YGaO3 [R32], neutral Ga-on-Y antisite, 40-atom cell, from the pure elements | r2SCAN meta-GGA | formation energy 4.00 eV
orthorhombic gallium aluminum nitride GaAl₂N₃ [No. 36] | HSE06@PBE | calculated band gap 4.61 eV; vs expt.: GaAl2N3 (alloy, P63mc): band gap 4.87 eV (film, optical transmittance and reflectance)
Li2Zn2AsP [P-4m2] | SCAN | average electron effective mass 0.29 mₑ
Ti₃TeS₂Se₃, free-standing 2D crystal | DFT-LDA | nearest-neighbor distance averaged over all atoms 2.456 Å | z_max − z_min of the atomic positions 3.367 Å | a-axis length 5.927 Å | mean bond length at the S site for 3-fold coordination 2.378 Å | mean bond length at the Te site for 3-fold coordination 2.722 Å